DFT results

Q: What does PET-OMat-S (machine-learned potential) give for GdPtHgCd (space group F-43m)?
A: The volume is 21.9 Å³ per atom.

Q: What does GGA-PBEsol give for cubic Hg2O (space group Pn-3m)?
A: The density of states within about 0.2 eV of the Fermi level is 0.213 states/eV per atom.

Q: What does GGA-PBEsol give for rhombohedral ordered In0.75Al0.25P (space group R3m) (ε_biax = -1% in the (0001) plane)?
A: The computed band gap is 1.01 eV.
Experiment gives In0.75Al0.25P (alloy, P63mc) a band gap of 2.05 eV (nanostructure, 300 K, cathodoluminescence).

Task: estimate the PET-OMat-S (machine-learned potential) result for monoclinic HMnO2 (space group P21/c) (+3% strain along [100], no Poisson relaxation).
Answer: energy relative to the unstrained cell 4.350 meV/atom and uniaxial stress, positive in tension 5.179 GPa

Task: estimate the r²SCAN result for rhombohedral Cd2SnGeO6 (space group R3) (P = 16 GPa).
Answer: computed band gap 1.98 eV

Task: estimate the PBE+D3(BJ) result for monoclinic ordered Hf0.5Zr0.5Cl4 (space group P2) (ε_biax = +1% in the (001) plane).
Answer: computed smallest direct gap 3.636 eV

Task: estimate the GGA-PBEsol result for LiHg3O2 (space group R-3m).
Answer: density 9.176 g/cm³, mean distance to the nearest neighbour 2.039 Å, lattice constant a 7.550 Å, lattice constant c 7.046 Å and mean distance from the Hg site to its 2 nearest neighbours 2.238 Å

Task: estimate the LAK result for Pb3Ti2SnO9 (space group Pm) (+1.5% biaxial strain in the (001) plane).
Answer: computed band gap 2.62 eV

Q: What does GGA-PBE give for monoclinic ordered Si1.5Ge1.5P4 (space group Pm)?
A: The density is 2.960 g/cm³, the mean distance to the nearest neighbour is 2.280 Å, the lattice constant a is 9.788 Å, the lattice constant b is 3.660 Å, the lattice constant c is 9.827 Å and the β of the conventional cell is 118.8 °.

Task: estimate the MACE-MPA-0 (machine-learned potential) result for tetragonal La2PbSiO6 (space group I4/m).
Answer: lowest optical phonon at the zone centre (negative if imaginary) -160.1 cm⁻¹

Q: What does r²SCAN give for 10H-ZnS (space group P63mc)?
A: The volume is 19.6 Å³ per atom.
When it is measured, the volume is 19.76 Å³/atom (10-layer polytype, diffraction).

Q: What does r²SCAN give for a sheet of SnS2 (remark: without LO-TO splitting)?
A: The highest zone-center phonon frequency is 368 cm⁻¹.